Simulation summary

La₄CuP₄O [C2/m] by r2SCAN+rVV10 -> density 5.39 g cm⁻³, signed distance to the hull of all other phases (positive above) 66 meV per atom, atomization energy per atom 5.65 eV atom⁻¹
YVSi [P4/nmm] by r2SCAN -> G-modulus 59 GPa, Young's modulus 149 GPa
La3CuO5 [P21/m] by r2SCAN -> V/N 18 A^3/atom
Be₂₃Si₅N₂₂ [Pm] by diffusion Monte Carlo on cohesion (with LDA's fixed nodes, against r2SCAN) -> diffusion Monte Carlo correction to the cohesive energy -0.19 eV atom⁻¹
Ga₂TaO₃ [P4/nmm] by r2SCAN -> density 5.99 g cm⁻³, signed distance to the hull of all other phases (positive above) 280 meV per atom, atomization energy per atom 5.51 eV atom⁻¹, Fermi-level density of states 0.18 per eV per atom
GaHf₂O₄ [Imm2] by r2SCAN -> magnetic moment 0.0 μB per atom
LaNb₃Ga₂B₄ [C2/c] by r2SCAN -> density 6.73 g cm⁻³, signed distance to the hull of all other phases (positive above) 64 meV per atom, atomization energy per atom 6.13 eV atom⁻¹, Fermi-level density of states 0.36 per eV per atom
InTiO [P321] by r2SCAN -> V/N 16 A^3/atom
RuSb₂ (ruthenium diantimonide) [I4/mcm], treated as non-magnetic by r2SCAN+rVV10 -> E_form 0.0 eV atom⁻¹; vs expt.: RuSb2 (Pnnm): formation enthalpy = -50.4 kJ/mol (give or take 0.016, by direct synthesis calorimetry)
FeSb₃O₆ [Cc] by r2SCAN+U+rVV10 -> maximum atomic magnetic moment μ_max 3.67 Bohr magnetons, magnetisation μ0M 0.00 T, E(lowest non-FM order) − E(FM) -196 meV per magnetic atom
Ag₂InGe [P6₃/mmc] by r2SCAN -> E_form 0.2 eV atom⁻¹
AlGe₅ [Pmma] by r2SCAN -> V/N 22 A^3/atom
CoCu₂As₄ [P2/c], treated as non-magnetic by r2SCAN+rVV10 -> density 6.93 g cm⁻³, atomization energy per atom 3.59 eV atom⁻¹, Fermi-level density of states 0.356 per eV per atom
PdRuMoO₆ [P1̄] by r2SCAN -> E_form -1.3 eV atom⁻¹
GdRuO₄(111) surface [Pca2₁] by r2SCAN (remark: may be polar) -> surface formation energy 1.0 J m⁻²
PdSi₃ [Cmcm] by r2SCAN -> theoretical energy gap 0.0 eV
BiFeO₃ (bismuth ferrite) [P4mm] by r2SCAN+U -> V/N 13 A^3/atom; vs expt.: BiFeO3 (R3c): volume = 12.40 Å³/atom (10 K, diffraction)
high-temperature clinoenstatite (magnesium metasilicate) [C2/c], treated as non-magnetic by r2SCAN+U+rVV10 -> E_form -3.1 eV atom⁻¹; vs expt.: MgSiO3 (enstatite, Pbca): formation enthalpy = -1549 kJ/mol, or -3.2109 eV/atom (298 K)
Cu2SnPS4F [P21] by r2SCAN+rVV10 -> V/N 19 A^3/atom
CaGa5Si3 [P21/m] by r2SCAN -> V/N 20 A^3/atom
Nb₂Te₅ [Pnma] by r2SCAN+rVV10 -> E_form -0.5 eV atom⁻¹
Li4SnTeSe3 [Aea2] by HSEsol -> theoretical lowest direct bandgap 2.20 eV, density 3.85 g cm⁻³, signed distance to the hull of all other phases (positive above) 27 meV per atom
Bi₂CuCoO₆ [C2/m] by r2SCAN+U+rVV10 -> E_form -1.2 eV atom⁻¹
PbOs₂O₆ [P3̄1m] by HSE06 -> maximum atomic magnetic moment μ_max 1.31 Bohr magnetons, magnetisation μ0M 0.00 T, E(lowest non-FM order) − E(FM) -193 meV per magnetic atom
Rb₂PaHfTe₆ [Fm3̄m] by r2SCAN+rVV10 -> G-modulus 20 GPa, Young's modulus 53 GPa
Sc₆Ni₈Rh₈Si₇ [Fm3̄m] by r2SCAN -> G-modulus 83 GPa, Young's modulus 217 GPa
ZnNiSb₂S₅ [P2₁/c] by r2SCAN+rVV10 -> magnetic moment 0.0 μB per atom
Sr₇Sc₆TiO₁₈ [R3̄] by r2SCAN -> V/N 14 A^3/atom
SnIrO₄ [Pmmm] by r2SCAN+rVV10 (remark: the magnetic order is undecided) -> maximum atomic magnetic moment μ_max 0.17 Bohr magnetons, magnetisation μ0M 0.01 T, spin polarization ratio at the Fermi energy (absolute value) 2 %, E(lowest non-FM order) − E(FM) -1 meV per magnetic atom
La2AgO4 [I4/mmm], (103) surface by r2SCAN -> surface formation energy 0.9 J m⁻²
chalcopyrite ZnGeAs2 [I-42d] by G0W0 from HSE06 with spin-orbit coupling -> E_inv (G0W0, negative for inverted bands) 1.15 eV, G0W0 class margin 1.15 eV
TaRhZn [P4/nmm] by r2SCAN -> magnetic moment 0.0 μB per atom